{"formula": "Ca1 O8 Pb1 W2", "sg": "I4̄, No. 82", "case": "P = 15 GPa", "xc": "r2SCAN meta-GGA", "lattice constant a [Å]": 5.176, "lattice constant c [Å]": 10.96, "density [g/cm³]": 8.405, "mean distance to the nearest neighbour [Å]": 1.883, "mean distance from the Pb site to its 8 nearest neighbours [Å]": 2.449}
{"formula": "Pt1 Rh1", "sg": "R3̄m, No. 166", "case": "[11̄00], [112̄0] shear strain component = +3.6%", "xc": "PET-OMAD-S (machine-learned potential)", "remark": "without LO-TO splitting", "highest zone-center phonon [cm⁻¹]": 225}
{"formula": "B1 In1 Sb2", "sg": "R3m, No. 160", "xc": "MACE-MPA-0 (machine-learned potential)", "remark": "without LO-TO splitting", "highest zone-center phonon [cm⁻¹]": 459}
{"formula": "Mg1 O2 Zn1", "sg": "P4̄m2, No. 115", "xc": "DFT (PBE)", "lattice constant a [Å]": 3.282, "lattice constant c [Å]": 4.548, "density [g/cm³]": 4.125, "mean distance to the nearest neighbour [Å]": 1.991}
{"formula": "Ge4 Se3 Te1", "sg": "P4mm, No. 99", "xc": "rev-vdW-DF2", "remark": "without LO-TO splitting", "highest zone-center phonon [cm⁻¹]": 195}
{"formula": "Re1 S2 Se2 W1", "sg": "P6̄m2, No. 187", "xc": "r²SCAN+D3(BJ)", "formation energy [eV per atom]": -0.54}
{"formula": "Li4 Mg2 Pb1 Sn1", "sg": "R3̄m, No. 166", "case": "-3% axial strain in the [0001] direction", "xc": "r2SCAN meta-GGA", "volume [Å³ per atom]": 18.4}
{"formula": "C1 Cr1 N1 Nb1", "sg": "P3m1, No. 156", "case": "lattice fixed to that of NbMoCN", "xc": "DFT-LDA", "remark": "doubtful", "computed band gap [eV]": 0.00}
{"formula": "F8 Ge1 Sn1 Sr2", "sg": "P4mm, No. 99", "xc": "r²SCAN+rVV10", "remark": "doubtful", "hole mass (harmonic mean over directions) [m_e]": 3.939}
{"formula": "Ge2 Si9 Sn3", "sg": "R3m, No. 160", "xc": "DFT (PBE)", "volume [Å³ per atom]": 23.7}
{"formula": "Co1 Hf1 Si2", "sg": "Pmmm, No. 47", "case": "lattice fixed to that of HfTiSi₂", "xc": "DFT (PBE)", "density of states within about 0.2 eV of the Fermi level [states/eV per atom]": 0.743, "mean Fermi velocity [10⁵ m/s]": 3.494, "spin polarisation near the Fermi level [%]": -19.12, "largest spin moment on one atom [μB]": 0.739}
{"formula": "magnesium tin nitride (MgSnN₂)", "sg": "I4̄2d, No. 122", "xc": "r2SCAN meta-GGA", "computed band gap [eV]": 1.51, "experiment": "MgSnN2 (alloy, Fm-3m): band gap 2.3 eV"}